First-principles data

Q: What does DFT (PBEsol) give for the (100) surface of ZrTiSi2 (Pmn21) (7.4 Å film)?
A: The average nearest-neighbour interatomic distance is 2.488 Å, the separation of the film's two opposite outermost atomic planes is 5.705 Å and the shortest interatomic contact is 2.374 Å.

Task: estimate the DFT (r2SCAN) result for orthorhombic Ba2CaO3 (Immm).
Answer: bulk elastic modulus 81 GPa

Q: What does DFT (r2SCAN) give for a neutral sulfur-on-manganese antisite defect (SMn) in monoclinic Mn2SCl2 (C2/m) (vs. pure elements, 30 atoms/cell) (remark: doubtful: it includes the strain energy of another functional's geometry)?
A: The E_f is 4.49 eV.

Q: What does r²SCAN+rVV10 give for the (10-10) surface of Mg2NiSi (P63/mmc) (3.5 Å film)?
A: The workfunction is 2.74 eV.

Task: estimate the r²SCAN+D3(BJ)+SOC result for the (110) surface of Ta5Rh4Pt (P4/mmm) (8.0 Å film) (remark: doubtful: it includes the strain energy of another functional's geometry).
Answer: E_surf 3.33 J m-2

Q: What does DFT (PBEsol) give for the tetragonal NiCu(001) surface (I41/amd) (5.2 Å thick layer)?
A: The workfunction is 5.02 eV.

Q: What does LAK give for a neutral ruthenium-on-gallium antisite defect (RuGa) in tetragonal RuGa (P4/mmm) (Ga-rich chemical potentials, 32 atoms per supercell, biaxial ε∥ = -1.5% in (001)) (remark: doubtful: it includes the strain energy of another functional's geometry)?
A: The E_f is 2.35 eV.

Q: What does SOGGA give for the rhombohedral ordered Cd0.4Zn0.6Se(11-20) surface (R3m) (6.1 Å thick layer)?
A: The CBM depth below vacuum is 3.94 eV.

Task: estimate the DFT (r2SCAN) result for a gold-for-silicon substitution (AuSi) in pyrite-type SiN2 (1 out of 8).
Answer: substitution energy 8.21 eV

Q: What does AM05 give for a neutral vacant cadmium site (VCd) (site 2 of 4) in rhombohedral Mg2Cd4ZnSe7 (R3m) (vs. pure elements, 42 atoms/cell) (remark: doubtful: it includes the strain energy of another functional's geometry)?
A: The E_f is 3.36 eV.

Task: estimate the DFT (PBEsol) result for the tetragonal GdPtSi(110) surface (I41md) (5.8 Å thick layer).
Answer: E_surf 1.45 J m-2

Task: estimate the DFT (r2SCAN) result for m-lanthanum orthoniobate.
Answer: lattice constant a 7.353 Å, b 11.53 Å and cell length c 5.213 Å
Experimentally, it has a = 5.558, b = 11.529, c = 5.201 Å (monoclinic fergusonite, 300 K, I2/a setting, powder XRD, on the paper's own axes).